Calculated properties

vdW-DF2 gives pyrite-type NiSe2 (Pa-3) a lattice constant a of 6.254 Å. As measured, it has a = 5.96 Å (powder).

PBE0 predicts that GdScO$_3$ (Pnma, no. 62) has a lattice constant a of 5.739 Å, a unit-cell parameter b of 7.951 Å and a c-axis lattice parameter of 5.478 Å. In experiments on it, a = 5.742, b = 7.926, c = 5.482 Å (diffraction, on the paper's own axes).

rev-vdW-DF2 predicts that In2BP3O12 (P63/m) has a lattice constant a of 8.205 Å and a c-axis lattice parameter of 7.824 Å. In experiments on In2BP3O12 (P63/m), a = 8.17, c = 7.737 Å (293 K, diffraction).

MS2 predicts that AlB2-type ErSi$_2$ has a lattice constant a of 4.002 Å and a c-axis lattice parameter of 3.890 Å. Experiment gives it a = 3.79, c = 4.085 Å (AlB2 type).

AM05 predicts that FeAl (Pm-3m) has a lattice constant a of 2.845 Å. Experiment gives it a = 2.905 Å (CsCl type (B2)).

DFT (LDA) gives AuCl$_3$ (P2$_1$/c, no. 14) a lattice constant a of 6.133 Å, a unit-cell parameter b of 10.660 Å, a c-axis lattice parameter of 6.429 Å and a beta of 115.16 °. Experiment gives it a = 6.57, b = 11.04, c = 6.44 Å (X-ray cell quoted from Acta Cryst. 11, on the paper's own axes).

B3LYP predicts that spinel LiTi$_2$O$_4$ (Fd-3m, no. 227) has a lattice constant a of 8.485 Å. As measured, LiTi2O4 (Fd-3m) has a = 8.405 Å (spinel, 300 K).

revPBE+D3 gives Ni2ZrAl (Fm-3m) a lattice constant a of 6.029 Å. In experiments on it, a = 6.12 Å.

rVV10 gives Bi4GeTe7 (P-3m1) a lattice constant a of 4.465 Å and a c-axis lattice parameter of 24.341 Å. Experimentally, it has a = 4.352 Å (hexagonal).

rev-vdW-DF2 gives chalcopyrite CdSiAs2 (I-42d) a lattice constant a of 5.933 Å and a c-axis lattice parameter of 11.013 Å. When it is measured, a = 5.884, c = 10.882 Å (chalcopyrite, 298 K).

r2SCAN+rVV10 gives Cs$_5$P$_5$Se$_{12}$ (P-4, no. 81) a lattice constant a of 13.877 Å and a c-axis lattice parameter of 7.524 Å. Experimentally, Cs5P5Se12 (P-4) has a = 13.968, c = 7.546 Å (292 K, diffraction).

B3LYP gives FeB-type HfSi a lattice constant a of 6.967 Å, a unit-cell parameter b of 3.805 Å and a c-axis lattice parameter of 5.267 Å. Experimentally, it has a = 6.889, b = 3.772, c = 5.223 Å (diffraction, on the paper's own axes).